Calculated properties

As measured, KSrCO3F (P-6m2) has a volume of 16.07 Å³/atom (293 K, diffraction). At the SevenNet-0+D3(BJ) (machine-learned potential) level, KSrCO3F (P-6m2) shows an average volume per atom of 16.2 Å³ per atom.

According to r²SCAN, Ru9Rh (P-6m2) has an average volume per atom of 13.6 Å³ per atom.

According to PBE, Pt2CuAl (P4/mmm) (+1.5% uniaxial strain along [110]) has a mean density of states in a window of roughly ±0.2 eV centred on EF of 0.188 states/eV per atom, a mean Fermi velocity ⟨vF⟩ of 5.783 10⁵ m/s, an E_strained − E_unstrained of 1.577 meV per atom and a uniaxial stress σ (positive in tension) of 3.095 GPa.

In the lab, Sn3N4 (γ, spinel, Fd-3m) shows a density of 7.42 g/cm³. At the r²SCAN level, beta-Sn3N4 shows a lattice parameter along the a axis of 8.856 Å, a cell parameter along the c axis of 3.439 Å, a theoretical density of 5.859 g cm⁻³, an avg. NN distance rNN of 2.032 Å, a min. N–1NN distance of 2.028 Å and a maximum distance from N to its first-shell neighbors of 2.058 Å.

According to SevenNet-0 (machine-learned potential), cubic Laves phase ZrMn2 has a softest optical mode frequency at q = 0 (negative if unstable) of 97.35 cm-1.

At the SevenNet-l3i5 (machine-learned potential) level, MnHfO3 (R3c) (+1.5% biaxial strain in the (0001) plane) shows an E_strained − E_unstrained of 4.826 meV per atom and a mean in-plane stress (negative in compression) of 4.179 GPa.

According to PBE, Fe (Fm-3m) (+1.6% biaxial strain in the (001) plane, other dimensions held) (remark: doubtful) has a mean density of states in a window of roughly ±0.2 eV centred on EF of 1.824 states/eV per atom, a mean Fermi velocity ⟨vF⟩ of 3.388 10⁵ m/s, an E_strained − E_unstrained of 10.59 meV per atom and a mean in-plane stress (negative in compression) of 9.397 GPa.

In experiments on WN (phase not stated), the density is 15.94 g/cm³. At the PBEsol level, WN (P63/mmc) shows a theoretical density of 16.36 g cm⁻³, an avg. NN distance rNN of 2.173 Å, a lattice parameter along the a axis of 2.877 Å, a cell parameter along the c axis of 5.603 Å and a mean bond length between the W site and its 6 nearest neighbours of 2.173 Å.

At the MACE-MPA-0 (machine-learned potential) level, SnSi2O6 (C2) (+2% uniaxial strain along [001], other dimensions held) shows an E_strained − E_unstrained of 1.422 meV per atom and a uniaxial stress σ (positive in tension) of 1.519 GPa.

At the r²SCAN level, Zr2AlC MAX phase (P63/mmc) shows an average volume per atom of 17.4 Å³ per atom.

At the PBE+D3(BJ) level, Ga4As3Bi (Pmm2) (-0.75% biaxial strain in the (001) plane) shows a mean density of states in a window of roughly ±0.2 eV centred on EF of 0.017 states/eV per atom.

At the PBE level, Li2CdSiSe4 (I-4) shows an average volume per atom of 24.9 Å³ per atom.

According to PBE, Ga4NAs3 (Cmmm) (at 12 GPa) has an average volume per atom of 15.4 Å³ per atom.

According to GFN1-xTB (tight binding), NbW3S8 (Pmm2) has an average volume per atom of 16.9 Å³ per atom.

According to EAM (force field), NiAl7 (C2/m) (-0.75% biaxial strain in the (001) plane) has an average volume per atom of 15.1 Å³ per atom.

In the lab, unstrained AlF3 (R-3c) shows a refractive index of 1.38 (average index). At the PBEsol level, α-AlF3 (R-3c) (+3% biaxial strain in the (0001) plane) shows an average ε∞ of 1.927, a static refractive index n(0) averaged over directions of 1.388, a double refraction (ne − no) of -0.004 and a softest optical mode frequency at q = 0 (negative if unstable) of 24.03 cm-1.

At the PBEsol level, Mn3PtNi2Sb3 (P3m1) (-3% biaxial strain in the (0001) plane) shows a mean density of states in a window of roughly ±0.2 eV centred on EF of 0.231 states/eV per atom, a spin polarization near the Fermi level of 85.74 %, a largest atomic spin magnetic moment of 3.605 Bohr magnetons, an E_strained − E_unstrained of 18.68 meV per atom and a mean in-plane stress (negative in compression) of -5.972 GPa.

According to SevenNet-l3i5 (machine-learned potential), Hf2TiZrO8 (P2/m) has an average volume per atom of 12.4 Å³ per atom.

At the PBEsol level, ScLuF6 (P2/m) (on the lattice of YLuF6) shows an avg. NN distance rNN of 2.195 Å and a mean bond length between the Sc site and its 8 nearest neighbours of 2.223 Å.

At the GFN1-xTB (tight binding) level, SnSi3C2Ge2 (Cm) (-1% uniaxial strain along [001]) shows an average volume per atom of 16.9 Å³ per atom.

According to PBEsol, a sheet of WMoSe3Te (remark: doubtful) has an electron affinity of 3.98 eV.

According to HSE06, CsSnClI2 (Pmmm) (-1.5% uniaxial strain along [010]) has a computed Eg (direct) of 2.404 eV.

At the PBE level, wurtzite BeTe (-3.6% biaxial strain in the (0001) plane) shows a static dielectric constant ε0 of 8.3.

According to SevenNet-0 (machine-learned potential), Ti3WAl8 (Amm2) has a modulus of rigidity (Hill average) of 14.52 GPa, a Young's modulus (Voigt–Reuss–Hill average) of 41.65 GPa, a ν_VRH of 0.434, a speed of sound (longitudinal, polycrystalline) of 5.112 km s⁻¹, a polycrystalline shear wave velocity of 1.745 km s⁻¹ and a Debye temperature ΘD from the average sound velocity of 235.6 K.

At the PET-OMAD-S+D3(BJ) (machine-learned potential) level, ordered ZnS0.5Se0.5 (R3m) (+0.75% uniaxial strain along [1-100]) shows an E_strained − E_unstrained of 0.333 meV per atom and a uniaxial stress σ (positive in tension) of 0.676 GPa.

At the r²SCAN level, SrV2CrO7 (Pmmn) shows a magnetization M of 0.36 μB per atom.

According to PBE, In2GaAlS6 (P-6m2) (at 3 GPa) has an orientationally averaged effective hole mass (harmonic average) of 0.854 m_e.

According to PBEsol, KNaGeF6 (F-43m) has a bulk modulus B0 of 36 GPa.

At the PBE level, ZrSi2O6 (C222) (-1% uniaxial strain along [100]) shows a maximum distance from O to its first-shell neighbors of 1.632 Å and a ⟨ε⊥⟩ of 0.345 %.

At the PBEsol level, Tl2SbBi (P4/mmm) (+1% uniaxial strain along [001]) shows a ⟨ε⊥⟩ of -0.317 %.

According to PBEsol, CsAuSe (Cmcm) (+2.25% biaxial strain in the (001) plane, other dimensions held) has a computed Eg (direct) of 1.819 eV.

At the rVV10 level, CrPtS4 (P2/m) (+3% biaxial strain in the (100) plane, other dimensions held) shows a magnetization M of 0.41 μB per atom.